First-principles data

## In3AlP3Sb (R3m, rhombohedral), using the In3AlAs3Sb cell parameters
DFT (PBEsol) results
remark: without LO-TO splitting
highest Γ-point phonon frequency: 308 cm⁻¹

## TaNb2V2Mo (Cmmm, orthorhombic)
DFT (PBEsol) results
remark: without LO-TO splitting
highest Γ-point phonon frequency: 222 cm⁻¹

## Rh2NiAl (P4/mmm, tetragonal)
HSEsol results
remark: without LO-TO splitting
highest Γ-point phonon frequency: 334 cm⁻¹

## 2H-BaNiO3 (P63/mmc, hexagonal), -3% axial strain in the [0001] direction
SevenNet-0 (machine-learned potential) results
remark: without LO-TO splitting
highest Γ-point phonon frequency: 540 cm⁻¹

## Mg3VO4 (P2/c), -2.4% biaxial strain in the (100) plane
r2SCAN meta-GGA results
remark: without LO-TO splitting
highest Γ-point phonon frequency: 621 cm⁻¹

## Hf2Nb5 (R-3m, rhombohedral)
r2SCAN meta-GGA results
remark: without LO-TO splitting
highest Γ-point phonon frequency: 189 cm⁻¹

## Lu3GaInN5 (Imm2, orthorhombic)
r2SCAN meta-GGA results
remark: without LO-TO splitting
highest Γ-point phonon frequency: 635 cm⁻¹

## PtSe2Cl6 (P-1, triclinic)
PET-OMat-S+D3(BJ) (machine-learned potential) results
remark: without LO-TO splitting
highest Γ-point phonon frequency: 380 cm⁻¹

## chalcopyrite CuGaS2 (I-42d, tetragonal)
PET-MAD-S 1.6 (machine-learned potential) results
remark: without LO-TO splitting
highest Γ-point phonon frequency: 347 cm⁻¹
experiment: highest zone-centre phonon = 372 cm⁻¹ (chalcopyrite, Raman spectroscopy)

## CsSnCO3F (P-6m2)
r2SCAN meta-GGA results
remark: without LO-TO splitting
highest Γ-point phonon frequency: 1427 cm⁻¹

## AgPdH3 (P63/mmc, hexagonal), using the KPdH3 cell parameters
r2SCAN meta-GGA results
remark: without LO-TO splitting
highest Γ-point phonon frequency: 1417 cm⁻¹

## CdYAl4 (Immm, orthorhombic)
DFT (PBEsol) results
remark: without LO-TO splitting
highest Γ-point phonon frequency: 339 cm⁻¹

## Nb3Ru4Al (Cmmm, orthorhombic)
SevenNet-0 (machine-learned potential) results
remark: doubtful: it relaxed to a cell whose proportions differ from the given one's by over 8%; without LO-TO splitting
highest Γ-point phonon frequency: 269 cm⁻¹

## BiGaF6 (R-3, rhombohedral), (11-20) in-plane biaxial strain of +1%
HSE06 hybrid DFT results
remark: without LO-TO splitting
highest Γ-point phonon frequency: 604 cm⁻¹

## NbTiSi4 (Amm2)
DFT (PBEsol) results
remark: without LO-TO splitting
highest Γ-point phonon frequency: 455 cm⁻¹

## LaBrI2 (P21/m, monoclinic)
r2SCAN meta-GGA results
remark: without LO-TO splitting
highest Γ-point phonon frequency: 135 cm⁻¹

## In2GaAlSe4 (C2, monoclinic)
DFT-LDA results
remark: without LO-TO splitting
highest Γ-point phonon frequency: 364 cm⁻¹

## InGeTe (R-3m, rhombohedral)
rVV10 results
remark: without LO-TO splitting
highest Γ-point phonon frequency: 228 cm⁻¹

## GaAl3N4 (P-43m), at 5 GPa
DFT (PBEsol) results
remark: without LO-TO splitting
highest Γ-point phonon frequency: 723 cm⁻¹

## TiCu2Ga (F-43m, cubic)
r2SCAN meta-GGA results
remark: without LO-TO splitting
highest Γ-point phonon frequency: 281 cm⁻¹

## Y3PdIn2Al3 (P-62m, hexagonal)
SevenNet-l3i5 (machine-learned potential) results
remark: without LO-TO splitting
highest Γ-point phonon frequency: 277 cm⁻¹

## CaRuO4 (I41/a), -1% biaxial strain in the (001) plane
MACE-MPA-0 (machine-learned potential) results
remark: without LO-TO splitting
highest Γ-point phonon frequency: 765 cm⁻¹

## In3Ga2AsSb4 (R3m, rhombohedral), -2.25% axial strain in the [0001] direction
DFT (PBEsol) results
remark: without LO-TO splitting
highest Γ-point phonon frequency: 241 cm⁻¹

## CsRbSr2As2 (P4mm, tetragonal)
r2SCAN meta-GGA results
remark: without LO-TO splitting
highest Γ-point phonon frequency: 156 cm⁻¹

## Ti2V3CN4 (P-6m2, hexagonal)
r2SCAN meta-GGA results
remark: without LO-TO splitting
highest Γ-point phonon frequency: 659 cm⁻¹

## NbMoSSe3 (P3m1)
HSE06+D3(BJ) results
remark: without LO-TO splitting
highest Γ-point phonon frequency: 449 cm⁻¹

## TiWS2Te2 (P3m1, trigonal)
r2SCAN+rVV10 results
remark: without LO-TO splitting
highest Γ-point phonon frequency: 396 cm⁻¹

## Li2ZrP2 (P-3m1)
HSE12s+SOC results
remark: without LO-TO splitting
highest Γ-point phonon frequency: 430 cm⁻¹

## PbSe2 (Pa-3)
SevenNet-0 (machine-learned potential) results
remark: without LO-TO splitting
highest Γ-point phonon frequency: 229 cm⁻¹

## SrNiAuZn (R3m, rhombohedral), using the SrNiCuZn cell parameters
DFT (PBEsol) results
remark: without LO-TO splitting
highest Γ-point phonon frequency: 258 cm⁻¹

## GeSb2Se4 (R-3m, rhombohedral), -1.5% axial strain in the [0001] direction
rVV10 results
remark: without LO-TO splitting
highest Γ-point phonon frequency: 192 cm⁻¹

## YAu4Sn (P6/mmm)
PET-OMat-S (machine-learned potential) results
remark: without LO-TO splitting
highest Γ-point phonon frequency: 165 cm⁻¹